First-principles data

1. Ag1 B1 Pd2 (R-3m): r²SCAN K_0 132 GPa
2. Pd3PtAl3Si (R3): r²SCAN (remark: metallic, and in good metals electrons carry most of the heat) bulk modulus divided by modulus of rigidity 2.47, longitudinal acoustic velocity 5.52 km s⁻¹, shear wave velocity 2.83 km s⁻¹, Debye sound velocity v_D 3.17 km s⁻¹, Debye temperature T_D 390 K, minimum lattice thermal conductivity κ_min 1.1 W/m·K
3. La6AsSe2S3 (C2/m): r²SCAN+rVV10 elastic stiffness C44 83.5 GPa, elastic stiffness C55 35.0 GPa, elastic stiffness C66 28.6 GPa, elastic stiffness C15 24.7 GPa, elastic stiffness C25 -13.3 GPa, elastic stiffness C35 -11.6 GPa
4. LaPdCuP2 (I-4m2): r²SCAN 5d orbital population per La atom (occupied states) 2.2, normalized first moment of the occupied La 5d projected density of states about E_F -3.80 eV, 4f orbital population per La atom (occupied states) 0.2, normalized first moment of the occupied La 4f projected density of states about E_F -2.36 eV, 4d orbital population per Pd atom (occupied states) 9.2, normalized first moment of the occupied Pd 4d projected density of states about E_F -4.15 eV
5. C4H8Cl4N3O2P3 (Cc): r²SCAN+rVV10 mean atomic volume 13.2 Å^3/atom [experimental value: volume = 13.67 Å³/atom (120 K, diffraction)]
6. Mn1 O3 Rb3 (P21/c): r²SCAN+U average Bader volume of Rb 25.7 Å^3, average Bader volume of Mn 12.3 Å^3, average Bader volume of O 17.6 Å^3
7. Li2PdO3 (C2/m): r²SCAN first-neighbor distance r(Pd–O) 2.01 Å, first-neighbor distance r(Li–O) 2.06 Å
8. Ce3 Rb3 Se8 Th1 (R-3m): r²SCAN+rVV10 rubidium electric field gradient (V_zz) -3.91 ×10²¹ V/m², EFG asymmetry (Rb) 0.37, size of the Rb NMR quadrupolar coupling C_Q 12.6 MHz, Rb NQR frequency ν_NQR (highest line) 6.45 MHz, thorium electric field gradient (V_zz) 12.6 ×10²¹ V/m², EFG asymmetry (Th) 0.00